Simulation summary

Task: estimate the r²SCAN result for Co4HfTa (space group F-43m, No. 216).
Answer: cell volume per atom 13.2 Å3/atom

Task: estimate the r²SCAN result for BaCd4Sr2 (space group Immm, No. 71).
Answer: cell volume per atom 34.6 Å3/atom

Q: What does r²SCAN give for Co3MnZn2 (space group Cmmm, No. 65)?
A: The cell volume per atom is 11.9 Å3/atom.

Q: What does r²SCAN+rVV10 give for Ag2BaSe4Te (space group I222, No. 23)?
A: The cell volume per atom is 28.4 Å3/atom.

Q: What does r²SCAN give for B2FeSc (space group Pnma, No. 62)?
A: The cell volume per atom is 10.2 Å3/atom.

Task: estimate the r²SCAN+U result for B7BrCo3O13 (space group F222, No. 22).
Answer: cell volume per atom 9.2 Å3/atom
Experiment gives B7BrCo3O13 (Pca21) a volume of 9.26 Å³/atom (diffraction).

Q: What does r²SCAN+rVV10 give for Cs4H6Pt (space group Im-3m, No. 229)?
A: The cell volume per atom is 31.3 Å3/atom.

Q: What does r²SCAN give for O5Rb6Zn2 (space group C2/m, No. 12)?
A: The cell volume per atom is 22.2 Å3/atom.

Q: What does r²SCAN give for AuNi2Sc5 (space group I4/mcm, No. 140)?
A: The cell volume per atom is 19.0 Å3/atom.

Q: What does r²SCAN+rVV10 give for MgP2Ra2 (space group Cmc2_1, No. 36)?
A: The cell volume per atom is 32.5 Å3/atom.

Task: estimate the r²SCAN result for CoTaY (space group P4/nmm, No. 129).
Answer: cell volume per atom 19.8 Å3/atom

Q: What does r²SCAN+rVV10 give for C17H16O4S (space group Cc)?
A: The cell volume per atom is 9.7 Å3/atom.

Task: estimate the r²SCAN result for Cu2Na2S4Sn (space group C2/m, No. 12).
Answer: cell volume per atom 19.2 Å3/atom

Q: What does r²SCAN give for CaGa4Pt (space group Cmcm, No. 63)?
A: The cell volume per atom is 18.4 Å3/atom.

Q: What does r²SCAN give for Bi2Li3PuS6 (space group C2/m, No. 12)?
A: The cell volume per atom is 21.6 Å3/atom.

Q: What does r²SCAN give for AlHf4Rh (space group I422, No. 97)?
A: The cell volume per atom is 19.5 Å3/atom.

Q: What does r²SCAN give for NS3Se3Y8 (space group R-3m, No. 166)?
A: The cell volume per atom is 23.0 Å3/atom.

Q: What does r²SCAN give for Bi4IrPd2 (space group C2/m, No. 12)?
A: The cell volume per atom is 24.1 Å3/atom.

Q: What does r²SCAN give for YInTeO6 (space group P312)?
A: The cell volume per atom is 13.2 Å3/atom.

Task: estimate the r²SCAN+U result for FeK3O9Os2 (space group P-3m1, No. 164).
Answer: cell volume per atom 11.9 Å3/atom

Q: What does r²SCAN give for RuSeSn (space group P2_1/c, No. 14)?
A: The cell volume per atom is 20.3 Å3/atom.

Task: estimate the r²SCAN+rVV10 result for Bi2HgK4 (space group R-3m, No. 166).
Answer: cell volume per atom 45.4 Å3/atom

Q: What does r²SCAN+rVV10 give for C12H24S4 (space group P2_1, No. 4)?
A: The cell volume per atom is 9.2 Å3/atom.

Q: What does r²SCAN give for CaLa2Y2 (space group R-3m, No. 166)?
A: The cell volume per atom is 37.3 Å3/atom.